Calculated properties

a Pourbaix diagram (r2SCAN, with tabulated energies of ions and oxides) gives Sc₅SiSe₄ (#87) (pH: 7) a Gibbs free energy relative to the stable Pourbaix phases at 1.23 V and pH 7 of 5.31 eV per atom, a fraction of atoms, not counting oxygen and hydrogen, that pass into solution or the gas phase at pH 7 and a potential of 1.23 V of 40 % and a PBR based on oxygen-containing solid products (pH 7, 1.23 V) of 0.9.
r²SCAN gives Ba3Al2P4 (Pnma) a ρ_calc of 3.97 g/cm3, an energy above the lowest-energy combination of other phases of -14 meV/atom and an atomization energy per atom of 4.17 eV per atom. As measured, Ba3Al2P4 (orthorhombic) has a density of 4.042 g/cm³ (200 K, calculated from X-ray cell).
HSEsol gives CuGa₃Sb₂Te₂ (#115) a theoretical bandgap of 0.68 eV.
r2SCAN, of the electrons alone, at long wavelengths gives AlGeTe₃ (#162) a birefringence of 0.984 and a refractive index n of 3.238.
r²SCAN gives ZnWO₄ (#13) a mean atomic volume of 11.0 A^3/atom. Experimentally, ZnWO4 (P2/c) has a volume of 11.03 Å³/atom (diffraction).
r²SCAN gives the (100) facet of Cu₂CdGeTe₂S₂ (#5) a γ_surf of 0.30 J/m^2.
r²SCAN gives the (11-20) surface of CdGaSbTe (R3m) an E_vac − E_VBM of 5.10 eV.
r²SCAN gives Sr₆CuAg (#163) an electron-phonon resistivity at 300 K of 64.2 μΩ·cm.
optB86b-vdW predicts that Ta₂MoSeS₅ (#8) has a mean atomic volume of 19.2 A^3/atom.
AMSET without the carriers' screening of phonons (r2SCAN's bands fitted to HSE06's, with spin-orbit coupling) predicts that Ag₂MgGeS₄ (#7) (temperature: 900, bands: hse06, carriers: electrons, doping: 19) has an AMSET thermopower at n = 10¹⁹ cm⁻³ and T = 900 K of -257 μV/K, a maximum n-type power factor at 900 K (AMSET) of 4.3 μW/(cm K²), a (S²σ)_max along the best-performing axis (n-type, T = 900 K, AMSET) of 4.6 μW/(cm K²), a ratio of the maximum n-type power factor along the best axis to the worst-axis power factor at the same carrier concentration (AMSET, 900 K) of 1.2 and a maximum figure of merit zT under electron doping at 900 K using an assumed lattice thermal conductivity of 0.32.
r2SCAN+rVV10 gives PdPtTe3 (R-3m) a formation energy from the elements of -0.39 eV per atom.
r²SCAN predicts that Ti₄ZnN₂ (#194) has a formation energy from the elements of -1.26 eV per atom.
r2SCAN+rVV10 gives K₂Cu₃GaSe₄ (#21) a formation energy from the elements of -0.73 eV per atom.
PBEsol, for the best-conducting or the mean polarisation gives ZrTa₂C₃ (#164) (wavelength: 633, thickness: 10) (remark: above a zero of ε1 at 2.15 eV that is too damped to count) a lowest plasmon energy for the most conductive or the average polarisation of 21.69 eV.
a photodiode's simulation (drift-diffusion, with HSE06's gap and AMSET on r2SCAN's bands) gives Sn₃WO₆ (#15) a PD bandwidth of 3.29 GHz, a product of 3 dB bandwidth and QE of 3.24 GHz and a saturation photocurrent per unit area of 2095.0 A/cm².
Boltzmann equation in r2SCAN gives La₂Hf₂O₅S₂ (#139) a highest-to-lowest directional ratio of lattice thermal conductivity κl at room temperature obtained by solving the BTE with r2SCAN force constants of 2.45, a smallest eigenvalue of the κL tensor at room temperature (r2SCAN-BTE) of 4.86 W/(m K), a mean fractional phonon linewidth ⟨Γ/ω⟩ at room temperature from r²SCAN of 1.6 % and an average κL at room temperature (BTE, r2SCAN) of 9.55 W/(m K).
Boltzmann equation in r2SCAN+rVV10, with Ca's mass set to 87.6 gives Ca₂TeCl₂ (#164) (temperature: 300, mass of: Ca, mass: 87.6) a wave-like tunneling fraction of the lattice thermal conductivity at room temperature from the Boltzmann transport equation in r2SCAN with the mass of one element altered of 9.06 %, a r2SCAN BTE 4ph share of heat-carrying phonon scattering at room temperature with mass substitution on one element of 14.1 %, a κ-weighted median phonon MFP at room temperature with mass substitution on one element (Boltzmann transport, r2SCAN meta-GGA) of 10.4 nm, a lattice thermal conductivity along the a axis at room temperature from the Boltzmann transport equation in r2SCAN with the atomic mass of one element changed of 1.82 W/(m K), a b-axis lattice thermal conductivity at room temperature (BTE, r2SCAN) with the atomic mass of one element changed of 1.82 W/(m K) and a r²SCAN Boltzmann transport lattice thermal conductivity κ_lat along c at room temperature with an artificial mass for one element of 1.98 W/(m K).
Boltzmann equation in r2SCAN+rVV10 gives CdZn2Se3 (Cc) a ratio of coherence conductivity κc to total lattice thermal conductivity κL at room temperature (BTE with the r2SCAN functional) of 2.67 %, a highest-to-lowest directional ratio of lattice thermal conductivity κl at room temperature obtained by solving the BTE with r2SCAN force constants of 1.13, a smallest eigenvalue of the κL tensor at room temperature (r2SCAN-BTE) of 5.58 W/(m K), an average phonon linewidth-to-frequency ratio at room temperature from the Boltzmann transport equation with r2SCAN of 1.65 % and an average κL at room temperature (BTE, r2SCAN) of 5.91 W/(m K).
r²SCAN gives Fe₅Al₆ (#139) a rigidity modulus of 100 GPa and an elastic modulus of 236 GPa.
r2SCAN+rVV10 predicts that K₂ZnSi₂O₆ (#20) has a bulk modulus of 61 GPa.
the Boltzmann equation for a metal (on r2SCAN's electron-phonon coupling, with PBEsol's spin-orbit correction) predicts that CsIrP (#129) has an electron mean free path λ at room temperature (r2SCAN, with any SOC correction) of 13.2 nm, a phonon-limited electrical resistivity at room temperature (r2SCAN, including any spin-orbit correction) of 27.96 μΩ·cm, an electrical resistivity of a square nanowire 8 nm wide at room temperature (r2SCAN, with any SOC correction) of 41.3 μΩ·cm, a Drude scattering time τ at room temperature of 20.2 fs, a ratio of worst-direction to best-direction resistivity in r2SCAN, after any SOC correction of 11.21 and a lowest principal value of ρe-ph at room temperature from r2SCAN with any correction for spin-orbit interaction of 19.47 μΩ·cm.
r2SCAN+rVV10 predicts that LiBi₃S₅ (#12) has a net magnetic moment μ of 0.00 μB per atom.
r²SCAN predicts that Ti₄Ni₃ (#148) has a ρ_calc of 6.31 g/cm3, an energy above the lowest-energy combination of other phases of 82 meV/atom, an atomization energy per atom of 4.94 eV per atom and a Fermi-level density of states of 0.79 per eV per atom.
derived from AMSET without the carriers' screening of phonons (r2SCAN's bands fitted to HSE06's, with spin-orbit coupling), and from the phonons' Boltzmann equation (r2SCAN+rVV10) gives RbBi4Se7 (C2/m) a peak p-type ZT at 900 K with the lattice thermal conductivity scaled from 300 K of 0.757.
revTPSS predicts that Mg₂Pd (#227) has a theoretical bandgap of 0.00 eV.
r²SCAN gives TmCo3Be2 (P6/mmm) a rigidity modulus of 67 GPa and an elastic modulus of 173 GPa.
Boltzmann equation in r2SCAN+rVV10 predicts that Bi₂Sb₂Te₃Se₃ (#160) has a ratio of coherence conductivity κc to total lattice thermal conductivity κL at room temperature (BTE with the r2SCAN functional) of 14.00 %, an average phonon linewidth-to-frequency ratio at room temperature from the Boltzmann transport equation with r2SCAN of 3.70 % and an average κL at room temperature (BTE, r2SCAN) of 1.45 W/(m K).
r²SCAN predicts that Tl2In (Cmmm) has a rigidity modulus of 6 GPa and an elastic modulus of 18 GPa.
HSE06 predicts that BaMg₅Sb₄ (#164) has a theoretical bandgap of 0.82 eV.
HSE06 predicts that In₂GeTe (#122) has a theoretical bandgap of 0.50 eV.
r²SCAN predicts that Sc2MgGa2 (P4/mbm) has a rigidity modulus of 50 GPa and an elastic modulus of 123 GPa.
HSE06 gives ZrSnSe₄ (#164) a theoretical bandgap of 0.89 eV.